DFT results

tungstenite (WS$_{2}$) in No. 194
functional: GFN1-xTB (tight binding)
remark: doubtful: it relaxed to a cell whose proportions differ from the given one's by over 8%
volume: 17 Å³/atom
measured: volume 17.68 Å³/atom (diffraction)

ordered Ba$_{0.5}$Ca$_{0.5}$MnO$_{3}$ in No. 123
functional: r2SCAN
remark: not the ground state
volume: 11 Å³/atom

ordered Hf$_{0.5}$Zr$_{0.5}$TaO$_{4}$ in No. 115
functional: PBE
remark: doubtful
density of states within about 0.4 eV of the Fermi level: 0.552 states/eV per atom

HfSTe, free-standing 2D crystal, ε$_{biax}$ = +0.5% in plane
functional: PBE
mean distance to the nearest neighbour: 2.669 Å
height between the outermost atoms: 3.176 Å
shortest distance from Te to its first shell of neighbours: 2.908 Å
longest distance from Te to its first shell of neighbours: 2.908 Å

Ru$_{7}$Co in No. 47, (001) in-plane biaxial strain of +2.4%
functional: PBE
longest distance from Co to its first shell of neighbours: 2.747 Å
strain normal to the (001) plane: -1.247 %

Hf3ZrO8 in I-42m, +2% biaxial strain in the (001) plane, other dimensions held
functional: PBE
remark: doubtful
hole mass (harmonic mean over directions): 1.456 m_e

CuAgBr$_{2}$ in No. 160, uniaxially strained by -3% along [0001]
functional: LDA
calculated smallest direct gap: 0.271 eV

ordered Hg$_{0.5}$Zn$_{0.5}$Se in No. 156, 3 GPa
functional: r2SCAN
change in volume: -4.753 %

BaPd$_{2}$PAs in No. 99, +4.5% shear deformation between [001] and [100]
functional: revPBE
calculated band gap: 0.0 eV

Ga2Al2Sb3As in Cm
functional: SevenNet-0 (machine-learned potential)
elastic Debye temperature: 219.5 K

ordered Hf$_{0.5}$Zr$_{0.25}$Ti$_{0.25}$NBr, free-standing 2D crystal, ε$_{biax}$ = +2.25% in plane
functional: LDA
remark: doubtful
electron affinity: 5.5 eV

TiTaNbCo9 in Amm2, -2% uniaxial strain along [100]
functional: PBE
remark: doubtful
spin polarisation near the Fermi level: -46.94 %